Calculated properties

Calculations on Cd2SSe (space group Cm) with GGA-PBEsol yield an energy relative to the Cm ordering with 44% unlike pairs of 1.252 meV atom⁻¹.

With HSE06@PBE, we obtain for Li2SrTaNbO7 (space group I4mm) (ε_[001] = -3%, uniaxial) a calculated lowest direct bandgap of 3.971 eV.

With PET-OMat-S (machine-learned potential), we obtain for ordered Sn1.5Ge0.5C (space group P3m1) a Voigt–Reuss–Hill shear modulus of 34.22 GPa, a polycrystalline Young's modulus (Hill) of 88.96 GPa, an elastic stiffness constant C11 of 113.9 GPa, an elastic stiffness constant C12 of 37.14 GPa, an elastic stiffness constant C13 of 60.32 GPa and an elastic stiffness constant C33 of 133.6 GPa.

With GGA-PBE, we obtain for La2S3 (space group Pnma) (+1% biaxial strain in the (001) plane) a V/N of 25.6 Å³ per atom. In experiments on unstrained La2S3 (Pnma), the volume is 25.78 Å³/atom (diffraction).

Calculations on V4GaO8 (space group F-43m) with GGA-PBEsol yield an E_form of -2.30 eV atom⁻¹.

Calculations on LiCuGa2Se4 (space group I-4) with SevenNet-l3i5 (machine-learned potential) yield an elastic stiffness constant C44 of 25.27 GPa, an isotropic Poisson ratio (VRH) of 0.311, a polycrystalline longitudinal sound velocity of 3.841 km/s, a transverse wave speed c_T in a polycrystalline solid of 2.012 km/s and a θ_D^el of 234.9 K.

Calculations on Ge7C (space group R3) with DFT-LDA yield a lowest optical phonon frequency at Γ (imaginary shown as negative) of 84.54 cm^-1.

With SevenNet-0+D3(BJ) (machine-learned potential), we obtain for WSSe (space group P3m1) (+1.6% biaxial strain in the (0001) plane) an elastic strain energy of 7.368 meV atom⁻¹ and an average in-plane normal stress (+ tensile, − compressive) of 3.845 GPa.